Simulation summary

Q: What does GFN1-xTB (tight binding) give for ordered Ge0.5Si2.5N4 (space group #6) ((010) in-plane biaxial strain of +2.4%)?
A: The calculated Eg (direct) is 3.340 eV.

Experiment gives TiO2 (anatase, I41/amd) a smallest direct gap of 3.5 eV.
Q: What does HSEsol give for TiO2 (space group Pnma)?
A: The calculated Eg (direct) is 4.843 eV.

Task: estimate the HSE06 result for 2H-CuInO2 (space group P63/mmc) (+2% uniaxial strain along [0001]).
Answer: calculated Eg (direct) 2.530 eV

Q: What does HSE06@PBE give for vacancy-ordered double perovskite Cs2SnI6 (uniaxial [111] strain of -2%)?
A: The calculated Eg (direct) is 0.923 eV.

Q: What does HSEsol give for ordered AlP0.5As0.5 (space group #156) (uniaxial [11-20] strain of +1.5%, laterally clamped)?
A: The calculated Eg (direct) is 2.877 eV.

Q: What does PBE+D3(BJ) give for AlB7N8 (space group Fmm2) (at 0.5 GPa)?
A: The calculated Eg (direct) is 3.629 eV.

Q: What does HSE06 give for InBP2 (space group #115) ((001) in-plane biaxial strain of +1%)?
A: The calculated Eg (direct) is 1.211 eV.

In the lab, K2SiF6 (Fm-3m) shows an optical gap of 9.6 eV (powder, 7.3 K, exciton peak in synchrotron VUV luminescence excitation spectrum).
Task: estimate the PBE0@PBE result for hieratite (K2SiF6).
Answer: calculated Eg (direct) 10.69 eV

Q: What does PBE give for Li2GaAlO4 (lithium gallium aluminum oxide) (space group #12) ((010) in-plane biaxial strain of +1.5%)?
A: The calculated Eg (direct) is 4.834 eV.

Q: What does r2SCAN give for a two-dimensional crystal of ordered Hf0.5Zr0.5S2 (biaxial in-plane strain ε = -1.5%)?
A: The calculated Eg (direct) is 1.397 eV.

Q: What does PBE give for antifluorite Na2O (uniaxial [111] strain of +2.4%)?
A: The calculated Eg (direct) is 1.819 eV.

Q: What does PBEsol give for a two-dimensional crystal of GeSb2Se2Te2 (biaxial in-plane strain ε = -1.5%)?
A: The calculated Eg (direct) is 0.704 eV.

Task: estimate the HSE06 result for TiSi3O8 (space group #156).
Answer: calculated Eg (direct) 6.205 eV

Q: What does HSE06@PBE give for KLaTe2 (potassium lanthanum telluride) (space group #166) (uniaxial [1-100] strain of +3%, laterally clamped)?
A: The calculated Eg (direct) is 2.922 eV.

Task: estimate the PBEsol result for HfPtSi (hafnium platinum silicide) (space group #216).
Answer: calculated Eg (direct) 2.119 eV

Task: estimate the mBJ result for GeSi2 (space group #156) ((11-20) in-plane biaxial strain of -0.8%).
Answer: calculated Eg (direct) 1.832 eV